DFT results

- NbMoH2 (Pmna), no spin: DFT-r2SCAN heat of formation -0.05 eV/atom
- α-LiBO2: DFT-HSE06 theoretical lowest direct bandgap 7.43 eV [measured: optical gap 7.56 eV (vacuum-UV transmission cutoff)]
- BaHgGeS4 (Ama2): DFT-PBE net spin moment 0.00 μB/atom
- WNi6Be (P4/mmm): DFT-r2SCAN V/N 10.7 Å3/atom
- Na2SiAs2 (Ibam): DFT-r2SCAN density ρ 3.11 g/cm3, decomposition energy (negative if stable) -42 meV per atom, cohesive energy Ec 2.99 eV/atom
- NaB2F7 (C2): DFT-r2SCAN modulus of rigidity 5.6 GPa, Young's modulus 13 GPa
- TlOH (P3m1): rev-vdW-DF2 density ρ 6.62 g/cm3 [measured: TlOH (phase not stated): density 7.44 g/cm³ (298 K)]
- ZnTaO3F (P-1): DFT-HSE06 theoretical E_gap 5.81 eV
- La2Al2I (P63/mmc): DFT-PBE cohesive energy Ec 4.13 eV/atom, density of states at the Fermi level 0.41 per eV per atom
- CaNiSi3 (I4mm): DFT-r2SCAN density ρ 3.82 g/cm3, decomposition energy (negative if stable) 13 meV per atom, cohesive energy Ec 4.64 eV/atom, density of states at the Fermi level 0.27 per eV per atom
- KScS2 (R-3m): DFT-PBE density ρ 2.64 g/cm3, decomposition energy (negative if stable) -159 meV per atom, cohesive energy Ec 4.55 eV/atom
- Lu2HfRe5Al (R-3m): DFT-r2SCAN net spin moment 0.00 μB/atom
- cubic Rb2GeF6: r2SCAN+rVV10 density ρ 4.02 g/cm3, decomposition energy (negative if stable) 11 meV per atom, cohesive energy Ec 4.27 eV/atom
- ScTi4S5 (C2): DFT-r2SCAN K0 137 GPa
- orthorhombic Sr2Si (Pnma): DFT-HSE06 theoretical E_gap 0.79 eV
- AuI (P42/ncm): r2SCAN+D4 heat of formation -0.05 eV/atom [measured: formation enthalpy 0.2 kcal/mol (298 K)]
- Li4Ta5Os4Al3 (P-43m): DFT-PBE density ρ 12.20 g/cm3, decomposition energy (negative if stable) 11 meV per atom, cohesive energy Ec 6.03 eV/atom, density of states at the Fermi level 0.69 per eV per atom
- Li2LuBe2As3 (R-3m): r2SCAN+rVV10 net spin moment 0.00 μB/atom
- CaCd(CO3)2 (R32): DFT-HSE06 theoretical lowest direct bandgap 6.22 eV
- PaSbTe (I4/mmm), no spin: r2SCAN+rVV10 modulus of rigidity 42.3 GPa, Young's modulus 108 GPa
- Hf5Ga4Pb (P4/m): DFT-r2SCAN net spin moment 0.00 μB/atom
- CdMnSe2 (I-42d): r2SCAN+rVV10 net spin moment 0.00 μB/atom
- NaCeS2 (R-3m): DFT-PBE heat of formation -1.76 eV/atom
- RuVTe (F-43m): DFT-r2SCAN net spin moment 0.33 μB/atom
- ZnInAlTe4 (I-4): DD-r2SCANH with spin-orbit coupling theoretical E_gap 1.82 eV
- KY(SO4)2 (P-3m1): DFT-HSE06 theoretical E_gap 7.06 eV
- Th2Re2O11 (I4/mmm): DFT-r2SCAN V/N 15.8 Å3/atom
- Na2NiP (P4/nmm): DFT-r2SCAN heat of formation -0.37 eV/atom
- RbMnO2 (P21/m): r2SCAN+U+rVV10 heat of formation -1.88 eV/atom
- Y2Co15Cu2 (C2): DFT-r2SCAN density ρ 8.17 g/cm3, decomposition energy (negative if stable) 24 meV per atom, cohesive energy Ec 4.63 eV/atom, density of states at the Fermi level 0.78 per eV per atom
- NdInSb2 (Cmcm): r2SCAN+rVV10 density ρ 6.89 g/cm3, decomposition energy (negative if stable) 62 meV per atom, density of states at the Fermi level 0.23 per eV per atom
- Cs2KRhF6 (Fm-3m): r2SCAN+rVV10 V/N 18.1 Å3/atom